{"formula": "Cs1 F6 K1 Zr1", "sg": "P312, No. 149", "case": "-1.5% biaxial strain in the (10-10) plane", "xc": "DFT-PBEsol", "remark": "without LO-TO splitting", "highest Γ-point phonon frequency [cm-1]": 561}
{"formula": "O2 Rb2 Zn1", "sg": "Ibam, No. 72", "xc": "DFT-PBEsol", "remark": "without LO-TO splitting", "highest Γ-point phonon frequency [cm-1]": 464}
{"formula": "MgCdZn2Te4", "sg": "Amm2", "xc": "DFT-PBEsol", "remark": "without LO-TO splitting", "highest Γ-point phonon frequency [cm-1]": 269}
{"formula": "Ag2 Ge1 Hg1 S1 Se3", "sg": "Cm, No. 8", "xc": "PET-OMAD-S (machine-learned potential)", "remark": "without LO-TO splitting", "highest Γ-point phonon frequency [cm-1]": 337}
{"formula": "Ga1 O4 V1", "sg": "Cmcm, No. 63", "xc": "DFT (r2SCAN)", "remark": "without LO-TO splitting", "highest Γ-point phonon frequency [cm-1]": 963}
{"formula": "Ga4PAs2Sb", "sg": "I-4", "xc": "GFN1-xTB (tight binding)", "remark": "without LO-TO splitting", "highest Γ-point phonon frequency [cm-1]": 291}
{"formula": "PbSi2Ge3", "sg": "Imm2", "xc": "PET-OMAD-S (machine-learned potential)", "remark": "without LO-TO splitting", "highest Γ-point phonon frequency [cm-1]": 379}
{"formula": "Ge1 La1 Ni1 Zn1", "sg": "R3m, No. 160", "xc": "DFT-PBEsol", "remark": "without LO-TO splitting", "highest Γ-point phonon frequency [cm-1]": 246}
{"formula": "ordered Ge₀.₅Si₃.₅C", "sg": "R3m, No. 160", "case": "-2% biaxial strain in the (0001) plane", "xc": "DFT (r2SCAN)", "remark": "without LO-TO splitting", "highest Γ-point phonon frequency [cm-1]": 761}
{"formula": "ordered Cs₀.₂₅Rb₀.₂₅K₀.₅I", "sg": "P2/m, No. 10", "xc": "SevenNet-l3i5 (machine-learned potential)", "remark": "without LO-TO splitting", "highest Γ-point phonon frequency [cm-1]": 99}
{"formula": "Ag1 Ba2 C1 Co1", "sg": "P4/mmm, No. 123", "case": "at 6 GPa", "xc": "DFT-PBEsol", "remark": "without LO-TO splitting", "highest Γ-point phonon frequency [cm-1]": 768}
{"formula": "Al1 Cu2 Ga2", "sg": "P3̄m1, No. 164", "xc": "PET-OMat-S (machine-learned potential)", "remark": "without LO-TO splitting", "highest Γ-point phonon frequency [cm-1]": 292}
{"formula": "ordered In₀.₅Al₀.₅Sn", "sg": "P4/mmm, No. 123", "xc": "DFT (r2SCAN)", "remark": "without LO-TO splitting", "highest Γ-point phonon frequency [cm-1]": 194}
{"formula": "Si1 Ta1", "sg": "I4₁md, No. 109", "case": "on the lattice of TaAs", "xc": "PET-OMat-S (machine-learned potential)", "remark": "without LO-TO splitting", "highest Γ-point phonon frequency [cm-1]": 345}
{"formula": "Ge1 Sc2 Se1", "sg": "R3̄m, No. 166", "case": "+1.12% shear strain between [0001] and [1-100]", "xc": "DFT (r2SCAN)", "remark": "without LO-TO splitting", "highest Γ-point phonon frequency [cm-1]": 262}
{"formula": "Cs4Pt2S2TeSe", "sg": "Cm", "xc": "DFT-PBEsol", "remark": "without LO-TO splitting", "highest Γ-point phonon frequency [cm-1]": 310}
{"formula": "Cl4 Cs2 Rb1 Tl1", "sg": "I4/mmm, No. 139", "case": "+2% uniaxial strain along [001], other dimensions held", "xc": "PET-OMAD-S (machine-learned potential)", "remark": "without LO-TO splitting", "highest Γ-point phonon frequency [cm-1]": 129}
{"formula": "As1 Ga5 N2 Sb2", "sg": "Cm, No. 8", "xc": "PET-MAD-S 1.6 (machine-learned potential)", "remark": "without LO-TO splitting", "highest Γ-point phonon frequency [cm-1]": 576}
{"formula": "scheelite-type LuVO₄", "case": "at 20 GPa", "xc": "SevenNet-l3i5 (machine-learned potential)", "remark": "without LO-TO splitting", "highest Γ-point phonon frequency [cm-1]": 841, "lab value": "LuVO4 (I41/a) at ambient pressure: highest zone-centre phonon 830 cm⁻¹ (Raman)"}
{"formula": "Cr1 O1", "sg": "P4₂/mmc, No. 131", "xc": "DFT-PBEsol", "remark": "not the ground state; without LO-TO splitting", "highest Γ-point phonon frequency [cm-1]": 638}
{"formula": "Ir1 Nb3 Ru4", "sg": "I4/mmm, No. 139", "xc": "SevenNet-0 (machine-learned potential)", "remark": "without LO-TO splitting", "highest Γ-point phonon frequency [cm-1]": 174}
{"formula": "Ag1 Sc1 Se2", "sg": "R3m, No. 160", "case": "+3% uniaxial strain along [0001]", "xc": "DFT-PBEsol", "remark": "without LO-TO splitting", "highest Γ-point phonon frequency [cm-1]": 280}
{"formula": "CsLiHgF6", "sg": "P312", "xc": "DFT-PBEsol", "remark": "without LO-TO splitting", "highest Γ-point phonon frequency [cm-1]": 450}
{"formula": "Fe2 Ni3", "sg": "I4/mmm, No. 139", "xc": "DFT-PBEsol", "remark": "without LO-TO splitting", "highest Γ-point phonon frequency [cm-1]": 300}
{"formula": "2H-ZnS", "xc": "DFT (r2SCAN)", "remark": "without LO-TO splitting", "highest Γ-point phonon frequency [cm-1]": 339, "lab value": "ZnS (F-43m): highest zone-centre phonon 277 cm⁻¹ (Raman scattering at room temperature)"}
{"formula": "Pt6InGe", "sg": "I-42m", "xc": "DFT-PBEsol", "remark": "without LO-TO splitting", "highest Γ-point phonon frequency [cm-1]": 211}
{"formula": "Al2 In2 N1 Sb3", "sg": "P3m1, No. 156", "xc": "hybrid DFT (HSE06)", "remark": "without LO-TO splitting", "highest Γ-point phonon frequency [cm-1]": 523}
{"formula": "Ag1 In3 Ir1 Ti3", "sg": "P6̄, No. 174", "xc": "DFT-PBEsol", "remark": "without LO-TO splitting", "highest Γ-point phonon frequency [cm-1]": 262}
{"formula": "SrPdCd4", "sg": "P-6m2", "xc": "PET-OMat-S (machine-learned potential)", "remark": "without LO-TO splitting", "highest Γ-point phonon frequency [cm-1]": 169}
{"formula": "B2 Co2 La1", "sg": "I4/mmm, No. 139", "xc": "MACE-MPA-0 (machine-learned potential)", "remark": "without LO-TO splitting", "highest Γ-point phonon frequency [cm-1]": 560}
{"formula": "Al1 O6 Sb2 Sc1", "sg": "R3m, No. 160", "case": "+0.75% shear strain between [1-100] and [0001]", "xc": "DFT (r2SCAN)", "remark": "without LO-TO splitting", "highest Γ-point phonon frequency [cm-1]": 760}
{"formula": "ordered Mg₀.₅Cd₀.₂₅Zn₀.₂₅Te", "sg": "P4̄m2, No. 115", "xc": "DFT (r2SCAN)", "remark": "without LO-TO splitting", "highest Γ-point phonon frequency [cm-1]": 291}